Simulation summary

RbAlSiO4 [#173], on the lattice of KAlSiO4 by HSE06@PBE → calculated smallest direct gap 6.503 eV
ZnS [F-43m], on the lattice of ZnSe by Stillinger-Weber (force field) → bulk modulus 65 GPa [measured: unstrained ZnS (zincblende, F-43m): bulk modulus = 77 GPa (low-temperature limit)]
beta-quartz SiO2 by PW91 → calculated band gap 5.6 eV [measured: SiO2 (phase not stated): band gap = 9.0 eV (300 K)]
cadmoselite (CdSe) by PW91 → volume 30 Å³ per atom [measured: volume = 28.05 Å³/atom (diffraction)]
Ti2TaMoSi4 [#25], -1.5% biaxial strain in the (001) plane by DFT (PBE) → longest distance from Ta to its first shell of neighbours 2.986 Å
Zn2HgSTe2 [#156] by Stillinger-Weber (force field) → elastic constant C44 20.52 GPa, Poisson's ratio (Hill average) 0.350, longitudinal speed of sound in a polycrystal 3.906 km/s, transverse speed of sound in a polycrystal 1.878 km/s, elastic Debye temperature 210.2 K
Ba3ZrTi2O9 [#38], +3% biaxial strain in the (100) plane by WC → mean electron mass 0.88 electron masses
zinc-blende SnGe by GFN1-xTB (tight binding) (remark: without LO-TO splitting) → top optical phonon 229 cm⁻¹